Calculated properties

When beta-cesium chromium trichloride is calculated with r2SCAN (remark: not the ground state), the unit-cell parameter a is 12.62 Å, the length of lattice vector b is 7.223 Å, the unit cell dimension c is 6.260 Å, the density is 3.391 g/cm3, the mean nearest-neighbour distance is 2.645 Å and the interaxial angle β in the conventional cell is 91.46 deg. We ran PBEsol on Sb substituting for Ge (site 1 of 3) in ordered Sn<sub>0.5</sub>Ge<sub>1.5</sub>SiN<sub>4</sub> (Pm) (1/6 substitution) and found that its unit-cell parameter a is 7.837 Å, its length of lattice vector b is 3.086 Å, its unit cell dimension c is 8.197 Å, its average distance from the impurity site to the 4 nearest atoms is 1.998 Å and its per-atom volume change ΔV/V<sub>0</sub> is 0.509 %. When Y<sub>3</sub>SiN<sub>4</sub>Br (P-43m) is calculated with PBE, the unit-cell parameter a is 5.246 Å. When ordered SrHf<sub>0.5</sub>Ti<sub>0.5</sub>O<sub>3</sub> (I4/m) is calculated with PBEsol, the unit-cell parameter a is 5.600 Å, the unit cell dimension c is 8.042 Å, the density is 6.551 g/cm3, the mean nearest-neighbour distance is 2.098 Å and the minimum distance between any two atoms is 1.959 Å. When Ge3Si7 (R3m) is calculated with PBE, the unit-cell parameter a is 3.929 Å and the unit cell dimension c is 48.11 Å. When N substituting for O (site 2 of 2) in GaAlO<sub>3</sub> (R3) (1/24 substitution) is calculated with PBEsol, the unit-cell parameter a is 4.926 Å, the unit cell dimension c is 13.81 Å, the average distance from the impurity site to the 4 nearest atoms is 2.007 Å and the per-atom volume change ΔV/V<sub>0</sub> is 0.449 %. When Pd substituting for Ir in LiIrGa2 (I4/mmm) (under +1.5% of biaxial strain in the (001) plane, 12.5% Pd) is calculated with PBEsol, the unit-cell parameter a is 4.330 Å, the unit cell dimension c is 5.914 Å, the average distance from the impurity site to the 14 nearest atoms is 2.811 Å and the per-atom volume change ΔV/V<sub>0</sub> is 0.352 %. Experimentally, Hf0.5Ti0.5O2 (Pbcn) has a density of 7.21 g/cm³. We ran PBE on ordered Hf<sub>0.5</sub>Ti<sub>0.5</sub>O<sub>2</sub> (I-4m2) and found that its unit-cell parameter a is 3.911 Å, its unit cell dimension c is 10.15 Å, its density is 6.213 g/cm3, its mean nearest-neighbour distance is 1.997 Å and its minimum distance between any two atoms is 1.989 Å. We ran PBE+D3(BJ) on Sb substituting for Sn (next to 6 Se) in TiSn<sub>3</sub>S<sub>4</sub>Se<sub>4</sub> (P3m1) (1/9 substitution) and found that its unit-cell parameter a is 3.680 Å, its unit cell dimension c is 23.60 Å, its average distance from the impurity site to the 6 nearest atoms is 2.717 Å and its per-atom volume change ΔV/V<sub>0</sub> is 0.006 %. In the lab, EuF2 (Fm-3m) shows a = 5.84 Å (powder diffraction). We ran PBEsol on EuF<sub>2</sub> (europium(II) fluoride) (Fm-3m) and found that its unit-cell parameter a is 5.750 Å. In experiments on HgS (F-43m), a = 5.852 Å (sphalerite, 298 K) and the density is 7.7 g/cm³ (zincblende, 300 K). We ran PBEsol on metacinnabar (mercury sulfide) and found that its unit-cell parameter a is 5.889 Å, its density is 7.566 g/cm3, its mean nearest-neighbour distance is 2.550 Å and its average nearest-neighbor distance around Hg (CN = 4) is 2.550 Å. We ran PBEsol on Sb substituting for Si (next to 4 C) in ordered Si<sub>1.5</sub>Ge<sub>0.5</sub>C (I-4m2) (1/15 substitution) and found that its unit-cell parameter a is 3.317 Å, its unit cell dimension c is 14.79 Å, its average distance from the impurity site to the 4 nearest atoms is 2.188 Å and its per-atom volume change ΔV/V<sub>0</sub> is 3.557 %.